- scandium zirconium tantalum oxide (ScZrTaO6) (P4_2nm), ε_biax = -1.2% in the (001) plane: DFT-HSE06 V/N 11.9 Å³ per atom
- Ti-V-Mn compound TiV2Mn (Immm): HSEsol V/N 12.7 Å³ per atom
- lanthanum gold copper germanide (La2AuCuGe2) (P-6m2): PET-OMat-S (machine-learned potential) V/N 23.2 Å³ per atom
- barium tungsten aluminum oxide (Ba2WAlO6) (Fm-3m): DFT-HSE06 V/N 12.3 Å³ per atom
- Ga4P3As (R-3m): DFT (LDA) V/N 16.8 Å³ per atom
- Co-Zn compound CoZn5 (R32): DFT-PBEsol V/N 12.7 Å³ per atom
- chalcopyrite beryllium silicon nitride, ε_biax = -1.5% in the (100) plane: DFT-PBEsol V/N 8.2 Å³ per atom [observed: unstrained BeSiN2 (Pna21): volume 8.36 Å³/atom (diffraction)]
- Ca-Co-Ni compound Ca2CoNi2 (C2/m): DFT-r2SCAN (remark: not the ground state) V/N 18.3 Å³ per atom